We ran r²SCAN on Ti₂InN₃ (P3̄m1) and found that its volume is 10.5 Å³/atom. When NiTeO₃ (nickel tellurite) (P6₃) is calculated with r2SCAN+U, the spin polarisation of a current along its best direction is 0.00 %, the largest altermagnetic splitting is 0.00 eV, the mean altermagnetic splitting is 0.000 eV and the lead of the best altermagnetic order over the best other is -5.0 meV per magnetic atom. We ran r2SCAN+U+rVV10 on VSiF₇ (P2₁/m) and found that its density is 3.25 g/cm³ and its energy above competing phases is 58 meV/atom. When tetragonal SrZrO3 (I4/mcm) is calculated with r²SCAN, the volume is 13.9 Å³/atom. In the lab, SrZrO3 (Pnma) shows a volume of 13.79 Å³/atom (diffraction). When SiB3N4 (R-3m) is calculated with r²SCAN, the formation energy is -1.17 eV/atom. When the (101) surface of CuFeO2 (P41212) is calculated with r2SCAN+U, the surface energy is 1.08 J/m2. We ran GGA-PBEsol on Mn₃Zr₂Si (P6₃/mmc) (remark: the magnetic order is undecided) and found that its net magnetic moment is 0.00 μB/atom. When Co₁₃Ca₃C₂ (P6/mmm) is calculated with r²SCAN (remark: the magnetic order is undecided), the net magnetic moment is 1.05 μB/atom. When the (110) facet of orthorhombic iron ditelluride (non-spin-polarized) is calculated with r²SCAN, the surface energy is 1.02 J/m2. When LaSbTe₃ (Pm) is calculated with r2SCAN+rVV10, the density is 6.62 g/cm³, the energy above competing phases is 54 meV/atom, the cohesive energy is 3.88 eV/atom and the states at Fermi level is 0.17 per eV per atom. We ran r2SCAN+rVV10 on MoGe₄P₄ (P1̄) and found that its net magnetic moment is 0.00 μB/atom. When Hf₃Fe₄O₁₂ (R3m) is calculated with r2SCAN+U, the largest atomic moment is 3.83 μB, the magnetisation is 0.00 T and the lead of parallel spins over the best other order is -206.3 meV per magnetic atom.